Simulation summary

Crystal  Symmetry  Theory  Result  experimental value
CuNiO2  P4/mmm, no. 123  r²SCAN+U  magnetic moment 0.00 μ_B/atom  -
Cs2SbBrCl5  I41/amd, no. 141  HSEsol  volume 32.2 Å^3/atom  -
Hf2SnTeSe4  P3m1, no. 156  HSE  calculated bandgap 0.00 eV  -
Tl2HgTiTe4  I-42m, no. 121  r²SCAN+rVV10  volume 31.7 Å^3/atom  -
Cs2HfF6  Fm-3m, no. 225  r²SCAN  volume 21.8 Å^3/atom  Cs2HfF6 (P-3m1): volume = 19.65 Å³/atom (diffraction)
Ba3In2O5Cl2  I4/mmm, no. 139  GGA-PBE  volume 19.5 Å^3/atom  volume = 18.64 Å³/atom (diffraction)
Au3AsSe3  R3c, no. 161  r²SCAN+D4  volume 23.7 Å^3/atom  -
Li5SrO2N  P63/mmc, no. 194  HSE  calculated bandgap 3.51 eV  -